DFT results

* orthorhombic SnSe (Cmc2_1, no. 36): HSE06 hybrid DFT calculated band gap 0.95 eV [experiment: SnSe (orthorhombic GeS type, Pnma): band gap 0.9 eV]
* tetragonal Li2CuVO4 (I-42m, no. 121): HSE06 hybrid DFT calculated band gap 2.38 eV
* rhombohedral TlLaS2 (R-3m, no. 166): DD-RSH-CAM with spin-orbit coupling calculated band gap 2.80 eV
* rhombohedral Sr3(BO3)2 (R-3c, no. 167): HSE06 hybrid DFT calculated band gap 6.29 eV
* monoclinic Sb2TeS2 (P2_1/c, no. 14): DD-r²SCANH with spin-orbit coupling calculated band gap 1.50 eV
* orthorhombic NaMoO2(AsO4) (Pca2_1, no. 29): r2SCAN meta-GGA calculated band gap 3.03 eV
* triclinic PdMo2O7 (P1, no. 1): an optimally tuned hybrid with spin-orbit coupling calculated band gap 4.25 eV
* cubic VFeP (F-43m, no. 216): HSE06 hybrid DFT calculated band gap 1.41 eV
* Ta2O5 (I41/amd): DD-r²SCANH with spin-orbit coupling calculated band gap 4.47 eV [experiment: Ta2O5 (Amm2): band gap 4.0 eV (powder, diffuse reflectance)]
* TlNbWO6 (R3m): HSE06 hybrid DFT calculated band gap 1.87 eV
* SrCd2As2 (P-3m1): HSE06 hybrid DFT calculated band gap 0.87 eV
* rhombohedral MgHg(CO3)2 (R-3, no. 148): DD-r²SCANH with spin-orbit coupling calculated band gap 5.41 eV
* CsNaPdP2 (Cmcm): HSE06 hybrid DFT calculated band gap 1.39 eV
* cubic SnMoO4 (P2_13, no. 198): r²SCAN+rVV10 calculated band gap 3.10 eV
* tetragonal SiO2 (I4/mcm, no. 140): r²SCAN+D3 calculated band gap 5.73 eV [experiment: SiO2 (phase not stated): band gap 9.0 eV (indirect)]
* orthorhombic NaCaVO4 (Cmcm, no. 63): HSE06 hybrid DFT calculated band gap 5.32 eV
* tetragonal CI4 (I-42m, no. 121): r²SCAN+D4 calculated band gap 1.10 eV
* WMoSe2S2 (P-6m2): HSE06 hybrid DFT calculated band gap 1.26 eV [experiment: WMoSe2S2 (alloy, P63/mmc): optical gap 1.74 eV (nanostructure, UV-Vis absorbance)]
* RbKCu2H4 (Imm2): HSE06 hybrid DFT calculated band gap 2.31 eV
* tetragonal Be3SiAs2Se2 (P-4m2, no. 115): r2SCAN meta-GGA calculated band gap 1.72 eV
* trigonal Ca2(CO3)I2 (P321, no. 150): r2SCAN meta-GGA calculated band gap 4.82 eV
* monoclinic CsS2O3 (C2, no. 5): HSE06 hybrid DFT calculated band gap 5.16 eV
* orthorhombic K2NaInP2 (Ibam, no. 72): GW (G0W0@r²SCAN) calculated band gap 2.23 eV
* monoclinic CdZnGe2O6 (C2/c, no. 15): DD-r²SCANH with spin-orbit coupling calculated band gap 4.76 eV